Simulation summary

Formula  Space group  System  Functional  Remark  Result  measured
Y2CO  R-3m, no. 166  -  DFT (PBE)  doubtful  mean density of states in a window of roughly ±0.2 eV centred on EF 0.117 states/eV per atom  -
C  -  substitutional N atom in a sheet, under +1.5% of biaxial strain in its plane, 5.56% N  DFT (PBE)  -  work function φ 3.4 eV  -
TaSnS2 (tantalum tin sulfide)  P6_3/mmc, no. 194  neutral interstitial Ta, 32-atom cell, from the pure elements  PET-OMAD-S (machine-learned potential)  -  E_form 0.9 eV  -
2H-MoTe2  -  nanosheet, 1 layer  HSE06@PBE  -  calculated E_gap 1.7 eV  MoTe2 (P63/mmc): optical gap 1.1 eV (nanostructure, 1 layer, absorption spectrum)
GaNbS2Se2  Pm, no. 6  -  PBE+D3(BJ)  -  calculated occupied-unoccupied gap 0.000 eV  -
MoSeTe  P6_3mc, no. 186  -  PBE+D3(BJ)  -  E_form -0.5 eV/atom  -
Al3GaO6 (aluminum gallium oxide)  Cm, no. 8  -  DFT (PBE)  -  density 4.086 g/cm³; mean NN distance 1.812 angstrom; a 12.10 angstrom; b 2.982 angstrom; c-axis length 5.720 angstrom; conventional unit cell angle β 103.7 deg  -
intermetallic AgCuNiSn  Pmm2, no. 25  -  DFT (PBE)  -  a 4.470 angstrom; b 5.465 angstrom; c-axis length 5.113 angstrom  -
rhombohedral Al4C3 (11-20)  -  8.3 Å film  PBE+D3(BJ)  -  VBM depth below vacuum 4.8 eV  -
W3MoSSe7  P3m1, no. 156  neutral vacancy on the W sublattice (site 1 of 3), 36-atom cell  r2SCAN+D3(BJ)  doubtful: the moment doesn't fit the electron count, so bands are partly filled on this k-mesh  total magnetization of the cell 0.685 Bohr magnetons; maximum local spin moment 0.084 Bohr magnetons  -
rutile GeO2  P42/mnm  (100) surface, 8.8 Å film  rigid-ion Morse (force field)  -  E_surf 2.1 J/m2  -
Al3InGa2N6  P1  -  HSEsol  -  calculated largest spacing between adjacent energy levels near the Fermi level 3.409 eV; calculated occupied-unoccupied gap 3.409 eV  -
IrPtNi2Si4 (iridium platinum nickel silicide)  Pm, no. 6  -  DFT (PBEsol)  -  a 5.278 angstrom; b 3.470 angstrom; c-axis length 5.793 angstrom  -
Cu2InAlO4 (copper indium aluminum oxide)  P-3m1, no. 164  (10-10) surface plane, 8.0 Å film  r2SCAN meta-GGA  -  calculated E_gap 0.7 eV  -
GeSi3  C2  Sb substituting for Ge, 12.5% Sb  DFT (PBE)  -  mean density of states in a window of roughly ±0.4 eV centred on EF 0.192 states/eV per atom  -
InGa3Al2N6 (indium gallium aluminum nitride)  Cm, no. 8  -  DFT (PBE)  -  mean atomic volume 12 A^3/atom  -